First-principles data

HSE06 gives Pb2SeTe in Pmm2 a volume of 32.6 Å³ per atom. HSE06 gives SiAsN in P213 a theoretical band gap of 1.62 eV. mBEEF gives PdTi in No. 123 a formation energy of -0.59 eV per atom. r2SCAN predicts that CdHgZn4Se2Te4 in C2 has a formation energy of -0.55 eV per atom. r2SCAN gives LuLa3O6 in No. 156 (+3.6% [0001] uniaxial strain) (remark: without LO-TO splitting) a highest zone-center phonon frequency of 534 cm⁻¹. r2SCAN predicts that PdCs2F6 in No. 225 has a lattice constant a of 8.985 Å, a density of 4.452 g/cm³ and a mean distance to the nearest neighbour of 2.207 Å. Experiment gives PdCs2F6 (Fm-3m) a = 9 Å (diffraction). HSE06 gives HfZnO3 in No. 38 a theoretical smallest direct gap of 4.449 eV. LDA predicts that SnBrI3 in No. 4 has a lowest optical phonon at the zone centre (negative if imaginary) of 18.08 cm⁻¹. AM05 gives Al3AgTi2 in No. 65 a theoretical band gap of 0.00 eV. PBEsol gives SnZrFeLiO6 in No. 146 (remark: not the ground state) an elastic constant C44 of 50.02 GPa, a highest zone-centre vibration of the computed cell of 634.2 cm⁻¹, a largest spin moment on one atom of 3.890 μB, an energy of mixing from LiFeSn2O6 and LiFeZr2O6 in the R3 structure of 23.07 meV/atom, a Poisson's ratio (Hill average) of 0.315 and a longitudinal speed of sound in a polycrystal of 6.285 km/s. rSCAN gives NaTlTeBr4Cl2 in No. 5 (at the lattice parameters of KNaTeBr4Cl2) a theoretical band gap of 2.43 eV. LDA predicts that W2VHf in No. 65 has a volume of 15.6 Å³ per atom. PBEsol gives Mg3N2 in No. 167 (-0.5% [0001] uniaxial strain) a lowest optical phonon at the zone centre (negative if imaginary) of 221.9 cm⁻¹, a mean lattice thermal conductivity at 300 K of 14.84 W/(m K), a lattice thermal conductivity across the c axis at 300 K of 14.36 W/(m K), a lattice thermal conductivity along the c axis at 300 K of 15.81 W/(m K) and a mean lattice thermal conductivity at 300 K with a single isotope of each element of 15.50 W/(m K). HISS predicts that CuAuCo in No. 156 ((11-20) in-plane biaxial strain of +1%) has a theoretical band gap of 0.00 eV. PBEsol predicts that ZnNiY2 in No. 225 (remark: without LO-TO splitting) has a highest zone-center phonon frequency of 171 cm⁻¹. r2SCAN gives PbIn2Br6 in No. 146 (remark: without LO-TO splitting) a highest zone-center phonon frequency of 181 cm⁻¹.